[DD-RSH-CAM] ordered Cs0.5K0.5InI2 (space group P2/m), neutral Cs on the K site, 32-atom cell: theoretical widest band gap in the vicinity of the Fermi level = 3.867 eV, theoretical E_LUMO − E_HOMO = 3.867 eV
[HSEsol] Ga3Al4As7 (space group Cm), neutral As vacancy (site 6 of 7), 28-atom cell: theoretical widest band gap in the vicinity of the Fermi level = 0.597 eV, theoretical E_LUMO − E_HOMO = 0.000 eV
[EV93] Zn3Si3WO12 (space group R3), B dopant on a Si site, 1 in 6 (remark: doubtful): theoretical widest band gap in the vicinity of the Fermi level = 2.567 eV
[DSH] PtRb2H4 (space group P42/mnm), neutral Pt vacancy defect, 56-atom cell: theoretical widest band gap in the vicinity of the Fermi level = 4.972 eV, theoretical E_LUMO − E_HOMO = 4.972 eV
[DD-PBE0] scheelite SrWO4 (space group I41/a), Lu substituting for Sr, 25% Lu: theoretical widest band gap in the vicinity of the Fermi level = 3.868 eV, theoretical E_LUMO − E_HOMO = 2.235 eV, net μ_spin per cell = 1 Bohr magnetons
[r2SCAN+rVV10] ordered Sn0.75Ge0.25S0.75Se1.25 (space group Pm), Cl dopant on a Se site (site 1 of 5), 1 in 10: theoretical widest band gap in the vicinity of the Fermi level = 0.600 eV, theoretical E_LUMO − E_HOMO = 0.000 eV
[hybrid DFT (HSE06)] Ta2NiO6 (space group P42/mnm), Co dopant on a Ni site, 1 in 4: theoretical widest band gap in the vicinity of the Fermi level = 3.834 eV, theoretical E_LUMO − E_HOMO = 3.834 eV, net μ_spin per cell = 9 Bohr magnetons, largest atomic spin magnetic moment = 2.700 Bohr magnetons
[hybrid DFT (HSE06)] FrAsSe3 (space group P21), neutral Se on the As site, 30-atom cell (remark: doubtful): theoretical widest band gap in the vicinity of the Fermi level = 0.988 eV
[rVV10] SnGeBi2Te5 (space group R3m), S dopant on a Te site (next to 6 Bi), 1 in 20: theoretical widest band gap in the vicinity of the Fermi level = 0.219 eV, theoretical E_LUMO − E_HOMO = 0.219 eV
[AK13] ordered MoSe0.5Te1.5 (space group P1): theoretical widest band gap in the vicinity of the Fermi level = 1.005 eV, theoretical E_LUMO − E_HOMO = 1.005 eV
[GW (G0W0 from r2SCAN)] Zn2HgCd3Te6 (space group P1): theoretical widest band gap in the vicinity of the Fermi level = 1.231 eV, theoretical E_LUMO − E_HOMO = 1.231 eV
[r2SCANh] ordered In0.5Ga0.5N (space group Cc): theoretical widest band gap in the vicinity of the Fermi level = 1.502 eV, theoretical E_LUMO − E_HOMO = 1.502 eV [measured: In0.5Ga0.5N (alloy, wurtzite, P63mc): band gap 1.75 eV (film, 295 K, optical absorption)]
[r2SCAN0] ZnCd5STe5 (space group P3m1), neutral S on the Te site (site 2 of 5), 36-atom cell: theoretical widest band gap in the vicinity of the Fermi level = 1.916 eV, theoretical E_LUMO − E_HOMO = 1.916 eV
[DFT (r2SCAN)] Al2Ga3InAs6 (space group C2), Tl dopant on a Ga site (site 1 of 2), 1 in 12: theoretical widest band gap in the vicinity of the Fermi level = 1.140 eV, theoretical E_LUMO − E_HOMO = 1.140 eV
[hybrid DFT (HSE06)] Al2In5Sb7 (space group Cm), Hg dopant on an Al site (site 1 of 2), 1 in 6: theoretical widest band gap in the vicinity of the Fermi level = 0.548 eV, theoretical E_LUMO − E_HOMO = 0.000 eV
[DFT (r2SCAN)] inverse spinel NiFe2O4 (space group Imma): theoretical widest band gap in the vicinity of the Fermi level = 0.467 eV, theoretical E_LUMO − E_HOMO = 0.467 eV
[DD-RSH-CAM] AlCuSTe (space group Cc): theoretical widest band gap in the vicinity of the Fermi level = 2.928 eV, theoretical E_LUMO − E_HOMO = 2.928 eV
[r2SCAN+rVV10] SnLa2O5 (space group Pbam), H dopant on an O site (next to 4 La), 1 in 20: theoretical widest band gap in the vicinity of the Fermi level = 2.807 eV, theoretical E_LUMO − E_HOMO = 0.000 eV
[DD-r2SCANH] TiBaO3 (space group P21/m), Sc dopant on a Ba site, 1 in 6: theoretical widest band gap in the vicinity of the Fermi level = 3.604 eV, theoretical E_LUMO − E_HOMO = 3.168 eV, net μ_spin per cell = 1 Bohr magnetons, largest atomic spin magnetic moment = 0.635 Bohr magnetons [measured: undoped TiBaO3 (tetragonal, P4mm): band gap 3.26 eV (298 K)]
[hybrid DFT (HSE06)] TiK2S3 (space group C2/c), Hf dopant on a Ti site, 1 in 4: theoretical widest band gap in the vicinity of the Fermi level = 2.321 eV, theoretical E_LUMO − E_HOMO = 2.321 eV
[hybrid DFT (HSE06)] KBS2 (space group R-3c), Cs dopant on a K site, 1 in 6: theoretical widest band gap in the vicinity of the Fermi level = 3.831 eV, theoretical E_LUMO − E_HOMO = 3.831 eV
[DFT-PBEsol] MnSr2Te2F2 (space group P-4m2), Cu dopant on a Mn site, 1 in 4 (remark: doubtful: the moment doesn't fit the electron count, so bands are partly filled on this k-mesh): theoretical widest band gap in the vicinity of the Fermi level = 0.645 eV, theoretical E_LUMO − E_HOMO = 0.000 eV
[evGW0@PBEsol] beta-GaS (space group P63/mmc), Sb dopant on a Ga site, 1 in 16: theoretical widest band gap in the vicinity of the Fermi level = 1.557 eV, theoretical E_LUMO − E_HOMO = 1.557 eV [measured: undoped GaS (P63/mmc): band gap 2.5 eV]
[optB88-vdW] Ti3SrBa2O9 (space group Cm): theoretical widest band gap in the vicinity of the Fermi level = 2.100 eV, theoretical E_LUMO − E_HOMO = 2.100 eV
[hybrid DFT (HSE06)] Ga2InP3 (space group Pm), Se dopant on a P site (site 6 of 6), 1 in 12: theoretical widest band gap in the vicinity of the Fermi level = 1.638 eV, theoretical E_LUMO − E_HOMO = 0.000 eV
[HISS] MgCdZn2O4 (space group P2/m), neutral Cd-on-Mg antisite, 32-atom cell: theoretical widest band gap in the vicinity of the Fermi level = 3.100 eV, theoretical E_LUMO − E_HOMO = 3.100 eV
[HISS] ordered In0.375Ga0.125Al0.5N (space group P3m1), neutral N vacancy defect (site 4 of 8), 48-atom cell: theoretical widest band gap in the vicinity of the Fermi level = 0.852 eV, theoretical E_LUMO − E_HOMO = 0.817 eV, net μ_spin per cell = 1 Bohr magnetons, largest atomic spin magnetic moment = 0.078 Bohr magnetons
[hybrid DFT (HSE06)] PdSrTe (space group P63/mmc), I dopant on a Te site, 1 in 18: theoretical widest band gap in the vicinity of the Fermi level = 0.380 eV, theoretical E_LUMO − E_HOMO = 0.000 eV
[hybrid DFT (HSE06)] NiBa3O4 (space group R-3c): theoretical widest band gap in the vicinity of the Fermi level = 3.485 eV, theoretical E_LUMO − E_HOMO = 3.485 eV, largest atomic spin magnetic moment = 1.483 Bohr magnetons
[DFT (r2SCAN)] Cs2RbAlCl6 (space group Fm-3m): theoretical widest band gap in the vicinity of the Fermi level = 5.455 eV, theoretical E_LUMO − E_HOMO = 5.455 eV
[DFT-PBEsol] Al4Ga3P7 (space group R3), neutral P vacancy defect (next to 2 Al and 2 Ga), 28-atom cell: theoretical widest band gap in the vicinity of the Fermi level = 0.980 eV, theoretical E_LUMO − E_HOMO = 0.000 eV
[DD-PBE0] ordered BaZr0.5Ti0.5O3 (space group P4mm), Ta dopant on a Zr site, 1 in 4 (remark: doubtful: the k-mesh, or the interpolation on it, may be too coarse): theoretical widest band gap in the vicinity of the Fermi level = 3.820 eV [measured: undoped BaZr0.5Ti0.5O3 (alloy, Pm-3m): band gap 3.3 eV (diffuse reflectance)]